With r²SCAN+rVV10, we obtain for KAuMoO4 in C2/c, no. 15 a mean atomic volume of 18.3 Å3/atom.
With rev-vdW-DF2, we obtain for InSnSeCl in Pmn21 a mean atomic volume of 28.0 Å3/atom.
With r2SCAN meta-GGA, we obtain for BaNi2Si in Pmmn, no. 59 a mean atomic volume of 19.7 Å3/atom.
Calculations on α-ZrNI with vdW-DF-cx yield a mean atomic volume of 24.0 Å3/atom.
With r2SCAN meta-GGA, we obtain for Li4AlB6 in P-6m2, no. 187 a mean atomic volume of 10.9 Å3/atom.
Measurements on Yb2InGe2 (P4/mbm) find a volume of 22.30 Å³/atom (120 K, diffraction). With r2SCAN meta-GGA, we obtain for Yb2InGe2 in P4/mbm, no. 127 a mean atomic volume of 22.6 Å3/atom.
With HSE06 hybrid DFT, we obtain for AgCuGa2Se4 in I-4, no. 82 a mean atomic volume of 23.6 Å3/atom.
With DFT (PBE), we obtain for NaCd3 in Pm-3m, no. 221 a mean atomic volume of 24.0 Å3/atom.
Calculations on K2NaNbO4 in Amm2, no. 38 with r2SCAN meta-GGA yield a mean atomic volume of 17.1 Å3/atom.
With r2SCAN meta-GGA, we obtain for YRu2RhB2 in Cmmm, no. 65 a mean atomic volume of 13.1 Å3/atom.
As measured, NaHg (Cmcm) has a volume of 25.26 Å³/atom (diffraction). Calculations on NaHg in Cmcm with r2SCAN meta-GGA yield a mean atomic volume of 24.9 Å3/atom.
With r2SCAN meta-GGA, we obtain for Li2Pt3Al6 in P-3m1, no. 164 a mean atomic volume of 14.8 Å3/atom.
In experiments on PrB6 (Pm-3m), the volume is 10.00 Å³/atom (diffraction). With r2SCAN meta-GGA, we obtain for PrB6 in Pm-3m, no. 221 a mean atomic volume of 10.1 Å3/atom.
As measured, Li3NbO4 (C2/m) has a volume of 9.48 Å³/atom (300 K, diffraction). Calculations on Li3NbO4 in P2/c (no spin) with r²SCAN+U yield a mean atomic volume of 9.3 Å3/atom.
With r2SCAN meta-GGA, we obtain for TcPoS in F-43m a mean atomic volume of 23.0 Å3/atom.
Calculations on Tc2Ir7C in P-6m2, no. 187 with r2SCAN meta-GGA yield a mean atomic volume of 13.3 Å3/atom.
With DFT-LDA, we obtain for HfGe3 in Cmcm a mean atomic volume of 17.2 Å3/atom.
With DFT (PBEsol), we obtain for Li5Mg2In2Al in R-3m, no. 166 a mean atomic volume of 17.8 Å3/atom.
Calculations on Ge2Sb2TeSe2S2 in P-3m1 with optB86b-vdW yield a mean atomic volume of 24.9 Å3/atom.
Experiment gives Ba2TiO4 (P21/c) a volume of 17.65 Å³/atom (diffraction). With r2SCAN meta-GGA, we obtain for Ba2TiO4 in Fmm2, no. 42 a mean atomic volume of 15.4 Å3/atom.
Calculations on NaMgBi in P-62m, no. 189 with r2SCAN meta-GGA yield a mean atomic volume of 27.6 Å3/atom.
Experimentally, LuBi2O4I (P4/mmm) has a volume of 17.89 Å³/atom (diffraction). With r2SCAN meta-GGA, we obtain for LuBi2O4I in P4/mmm a mean atomic volume of 18.3 Å3/atom.
As measured, CsAlO2 (Fd-3m) has a volume of 16.60 Å³/atom (diffraction). Calculations on CsAlO2 in Fd-3m, no. 227 with r2SCAN meta-GGA yield a mean atomic volume of 16.8 Å3/atom.
Calculations on SrAgH3 in Pm-3m, no. 221 with r2SCAN meta-GGA yield a mean atomic volume of 12.5 Å3/atom.
With r2SCAN meta-GGA, we obtain for Ni3InSnS2 in R-3m, no. 166 a mean atomic volume of 16.0 Å3/atom.
Calculations on K2HfCl6 in I4/m, no. 87 with r²SCAN+rVV10 yield a mean atomic volume of 26.9 Å3/atom.
Experiment gives Na2WO4 (Fd-3m) a volume of 13.59 Å³/atom (298 K, diffraction). With r2SCAN meta-GGA, we obtain for Na2WO4 in Fddd, no. 70 a mean atomic volume of 15.1 Å3/atom.
With r2SCAN meta-GGA, we obtain for BaCaZnP2 in Cmc21, no. 36 a mean atomic volume of 24.9 Å3/atom.
Calculations on La2ON in P4/mmm with r²SCAN+rVV10 yield a mean atomic volume of 17.6 Å3/atom.
With r2SCAN meta-GGA, we obtain for zinc-blende BeSe in F-43m a mean atomic volume of 17.3 Å3/atom.
Calculations on ordered InAs0.5P0.5 in P3m1, no. 156 with HSE06+D3 yield a mean atomic volume of 26.0 Å3/atom.
With r2SCAN meta-GGA, we obtain for ZrTiCH in P3m1, no. 156 a mean atomic volume of 11.8 Å3/atom.